r2SCAN+rVV10 gives monoclinic CaMg3Hg2Bi4 (space group P2/m, no. 10) a V/N of 28.9 Å³ per atom.

r2SCANh predicts that NaGaS2 (space group I-42d) has a V/N of 22.7 Å³ per atom.

r2SCAN+rVV10 gives triclinic SiTe2Se2 (space group P1, no. 1) a V/N of 30.4 Å³ per atom.

When ScN (Fm-3m) is measured, the volume is 10.94 Å³/atom (diffraction). DFT (r2SCAN) gives rock-salt ScN (space group Fm-3m) (no spin) a V/N of 11.4 Å³ per atom.

DFT (r2SCAN) predicts that cubic TaFe2Rh (space group F-43m, no. 216) has a V/N of 14.0 Å³ per atom.

DFT (r2SCAN) gives tetragonal BaIn2ZrN4 (space group I-42m, no. 121) a V/N of 17.1 Å³ per atom.

r2SCAN+rVV10 gives orthorhombic Ag2CoGe2Te5 (space group Pca2_1, no. 29) a V/N of 24.8 Å³ per atom.

DFT (r2SCAN) predicts that orthorhombic Hf2Ag3B3 (space group Cmcm, no. 63) has a V/N of 13.4 Å³ per atom.

In the lab, CuCrO2 (R-3m) shows a volume of 10.91 Å³/atom (diffraction). hybrid DFT (HSE06) gives rhombohedral copper(I) chromite (CuCrO2) (space group R-3m, no. 166) a V/N of 10.9 Å³ per atom.

DFT (r2SCAN) predicts that monoclinic FeGaAl (space group Cm, no. 8) has a V/N of 13.2 Å³ per atom.

r2SCAN+rVV10 predicts that monoclinic ZnIr2S5 (space group P2_1/m, no. 11) has a V/N of 18.1 Å³ per atom.

r2SCAN+U gives rhombohedral Ca4NiO5 (space group R-3m, no. 166) a V/N of 12.7 Å³ per atom.

r2SCAN+U gives orthorhombic TiTc2O6 (space group Pbcn, no. 60) a V/N of 10.7 Å³ per atom.

DFT (r2SCAN) predicts that rhombohedral CsRbO (space group R-3m, no. 166) has a V/N of 31.5 Å³ per atom.

DFT (r2SCAN) gives rhombohedral Mg2P3I (space group R-3m, no. 166) a V/N of 33.1 Å³ per atom.

DFT (r2SCAN) predicts that InGe3N5 (space group Cc) has a V/N of 13.3 Å³ per atom.

DFT (r2SCAN) gives orthorhombic Cd2BeO3 (space group Pca2_1, no. 29) a V/N of 11.0 Å³ per atom.

DFT (r2SCAN) predicts that rhombohedral In3Ge2 (space group R-3m, no. 166) has a V/N of 26.6 Å³ per atom.

hybrid DFT (HSE06) predicts that orthorhombic CsMn4AsS3 (space group Cmcm, no. 63) has a V/N of 30.1 Å³ per atom.

DFT (r2SCAN) gives orthorhombic Ra3Bi2O6 (space group Cmcm, no. 63) (non-spin-polarized) a V/N of 20.4 Å³ per atom.

DFT (r2SCAN) predicts that GaTiN2 (space group P2/m) has a V/N of 13.3 Å³ per atom.

DFT (r2SCAN) predicts that BaLa2Ga2As4 (space group P21/c) has a V/N of 27.9 Å³ per atom.

r2SCAN+U+rVV10 predicts that monoclinic V2WO7 (space group P2_1, no. 4) has a V/N of 10.6 Å³ per atom.

When Zr3O (R-3c) is measured, the volume is 17.83 Å³/atom (diffraction). DFT (r2SCAN) gives Zr3O (space group Cmmm) a V/N of 17.8 Å³ per atom.